Calculated properties

Cu1 La2 Pd1 Sb4 (P4̄m2), -3% (001) biaxial strain by PET-MAD-S 1.6 (machine-learned potential) → V/N 24.7 A^3/atom
Al3 La2 O9 Sc1 (Cmmm) by DFT (PBE) → V/N 10.7 A^3/atom
Co1 Ir1 Ru2 Si8 (R3̄m) by DFT (PBE) → V/N 14.7 A^3/atom
Co4 Fe5 Pd1 (P4/m) by MACE-MPA-0 (machine-learned potential) → V/N 12.1 A^3/atom
B1 Ga2 In3 N6 (Amm2) by DFT (PBEsol) → V/N 10.9 A^3/atom
Ir1 Pt3 Si4 (Pm), -2.4% (010) biaxial strain by DFT (PBE) → V/N 14.8 A^3/atom
Fe2 Hf1 W1 (P4/mmm) by WC → V/N 14.2 A^3/atom
tetragonal platinum(II) sulfide by SCAN → V/N 18.2 A^3/atom [measured: volume 18.36 Å³/atom (diffraction)]
Bi1 Fe2 La1 O6 (R3), spins antiparallel between neighbouring (0001) planes by DFT (r2SCAN) → V/N 12.2 A^3/atom
lithium iron phosphate (Fdd2), moments aligned ferromagnetically by DFT (PBE) → V/N 10.7 A^3/atom [measured: LiFePO4 (Pnma): volume 10.41 Å³/atom (diffraction)]
Al1 As1 Ga1 P1 (Pmm2), -0.5% (001) biaxial strain by DFT (LDA) → V/N 21.2 A^3/atom
N1 Pb1 Sb1 V1 (P3m1) by DFT (PBE) → V/N 20.7 A^3/atom
Hf1 O6 Pb1 Ti2 (P4/mmm) by SevenNet-0 (machine-learned potential) → V/N 11.9 A^3/atom
B1 Mn1 N2 (P3̄m1), under an applied pressure of 8 GPa by rev-vdW-DF2 → V/N 8.7 A^3/atom
HfF2I2 (Cmmm), at 1.5 GPa by PBE+D3(BJ) → V/N 29.3 A^3/atom
DyNi2Si2 (I4/mmm) by DFT (PBEsol) → V/N 14.5 A^3/atom
NbW3CN3 (Cm), +1.5% biaxial strain in the (001) plane by MACE-MPA-0 (machine-learned potential) → V/N 10.4 A^3/atom
Ge2 Ni1 Pt1 (P2₁/m), -1% (001) biaxial strain by DFT (PBE) → V/N 15.2 A^3/atom
CaCdAsBr (Pmm2), at 1 GPa by SevenNet-0+D3(BJ) (machine-learned potential) (remark: doubtful: it relaxed to a cell whose proportions differ from the given one's by over 8%) → V/N 32.7 A^3/atom
AlB7P8 (Imm2), at 0.5 GPa by PBE+D3(BJ) → V/N 15.9 A^3/atom
body-centered tetragonal indium, under an applied pressure of 3 GPa by PET-OMAD-S (machine-learned potential) → V/N 24.0 A^3/atom [measured: In (I4/mmm) at ambient pressure: volume 26.02 Å³/atom (diffraction)]
RhIr2 (P-3m1) by MACE-MPA-0 (machine-learned potential) → V/N 14.3 A^3/atom
Al1 Ga1 O6 Sc2 (R3) by DFT (PBE) → V/N 10.6 A^3/atom
Ba3 Cd2 Sb4 (C2/m), uniaxially strained by +1% along [010] by WC → V/N 33.9 A^3/atom [measured: unstrained Ba3 Cd2 Sb4 (C2/m): volume 34.31 Å³/atom (120 K, diffraction)]
demicheleite-(Br) (BiSBr) (Pnma), -4.5% biaxial strain in the (100) plane by PBE+D3(BJ) → V/N 25.4 A^3/atom [measured: unstrained BiSBr (Pnma): volume 26.00 Å³/atom (diffraction)]
molybdenum by SevenNet-l3i5 (machine-learned potential) → V/N 15.9 A^3/atom [measured: volume 15.58 Å³/atom (diffraction)]
trigonal selenium, +1% (0001) biaxial strain by PBE+D3(BJ) → V/N 24.8 A^3/atom [measured: unstrained Se (P3221): volume 27.10 Å³/atom (diffraction)]
Mn1 Nb1 P2 (P3̄m1) by DFT (PBEsol) → V/N 13.9 A^3/atom
Mo1 O6 W1 (P2₁) by DFT (PBEsol) (remark: doubtful: this method may have relaxed the cell to another structure than the given one) → V/N 13.9 A^3/atom
Mg1 O2 Zn1 (Pmma) by MACE-MPA-0+D3(BJ) (machine-learned potential) → V/N 11.3 A^3/atom
Ge5 Si1 (P3m1), under an applied pressure of 0.5 GPa by DFT (PBE) → V/N 23.2 A^3/atom
Bi2 Ga4 P1 Sb1 (I4̄2m) by PBE+D3 → V/N 28.3 A^3/atom